1. Nb1 Sc1 Si1 [#129]: r2SCAN calculated bandgap 0.00 eV
2. Mo1 Nb1 [#221]: time-dependent r2SCAN energy of the dominant peak in the electron energy-loss spectrum from time-dependent DFT 23.5 eV
3. B1 Co4 La1 (112̄2) [#191]: r2SCAN surface energy 1.66 J/m²
4. Hf3 Te2 [#139]: r2SCAN+rVV10 calculated bandgap 0.00 eV
5. Fe2 Ga1 Ti1 [#225]: r2SCAN formation energy per atom -0.19 eV/atom
6. Cr2 Ga1 [#139]: r2SCAN net magnetic moment μ 0.00 μ_B/atom
7. Si1 Sr2 Zn3 [#8]: r2SCAN calculated bandgap 0.00 eV
8. Mn5 O13 Sr5 [#83]: r2SCAN+U mean atomic volume 12.3 Å3/atom; vs measured: volume = 12.29 Å³/atom (293 K, diffraction)